At the HSE06 level, GdO$_{24}$Sc$_{15}$ (R-3, No. 148) shows a calculated direct gap E$_g$^dir of 5.56 eV.
At the r2SCAN level, Ca$_7$O$_{10}$Sc$_2$ (P-1, No. 2) shows a V/N of 14 Å^3/atom.
At the r2SCAN level, CuO$_4$Re (P3$_1$21, No. 152) shows a bulk modulus of 8 GPa. Measurements on CuO4Re (I41cd) find a bulk modulus of 26 GPa (295 K, synchrotron X-ray diffraction in a diamond anvil cell with helium).
At the r2SCAN+rVV10 level, a neutral Hg vacancy (V$_\text{Hg}$) in Hg$_2$InLiTe$_4$ (I-4, No. 82) (under mercury-rich conditions) shows a ΔE$_f$ of 1.8 eV.
At the HSE06, as a correction to r2SCAN+rVV10 level, the (01-12) InNb$_4$Se$_4$Te$_4$ surface (R3m, No. 160) shows an IP_HSE06 of 5.52 eV and an E$_{vac}$ − E$_C$ (HSE06) of 4.56 eV.
At the r2SCAN level, the (021) Cu$_{16}$Nb$_6$O$_{48}$Ta$_9$W surface (C2, No. 5) shows a surface energy γ of 0.7 J/m^2.
At the the RPA on a reaction (on r2SCAN's orbitals, with some energies from r2SCAN) level, Be$_2$C$_2$Ti (P-3m1, No. 164) (reaction: uptake_O2) (remark: from its rivals) shows a RPA-calculated energy liberated on incorporation of O$_2$ of 11.23 eV per molecule.
At the r2SCAN level, AuBGe$_7$Ni$_{16}$Pt$_{15}$Si$_{24}$ (P1, No. 1) shows a crystallographic density D$_x$ of 9.88 g/cc, a signed distance to the hull of all other phases (positive above) of 38 meV atom⁻¹, an E$_{coh}$ of 5.31 eV atom⁻¹ and a density of states at the Fermi level of 0.30 per eV per atom.
According to HSE06, Ba$_3$O$_{12}$Sc$_2$Te$_2$ (P-4m2, No. 115) has a calculated direct gap E$_g$^dir of 4.55 eV.
According to DD-RSH-CAM with spin-orbit coupling, RaS$_4$W (I4$_1$/acd, No. 142) has a calculated bandgap energy of 3.9 eV.
At the the study of a defect (r2SCAN+rVV10, against HSE06's band edges) level, interstitial H in Cd2RuCl6 (R-3) shows a defect formation energy at mid-gap under the most favorable growth conditions of 1.95 eV.
According to r2SCAN+rVV10, AlIPo (Pmn2$_1$, No. 31) has an E$_f$ of -0.5 eV atom⁻¹.
At the r2SCAN+rVV10 level, GeSSe (I2$_1$2$_1$2$_1$, No. 24) shows a V/N of 25 Å^3/atom.
At the PBEsol level, the (110) Nb$_2$O$_6$Ta surface (P4$_2$/mnm, No. 136) shows a work function φ of 4.0 eV.
At the r2SCAN level, the (01-18) Be$_2$C$_3$Zr$_2$ surface (R-3m, No. 166) shows a work function φ of 4.0 eV.
According to rev-vdW-DF2, AlO$_3$Sb (R-3, No. 148) has a crystallographic density D$_x$ of 4.57 g/cc and a signed distance to the hull of all other phases (positive above) of 12 meV atom⁻¹.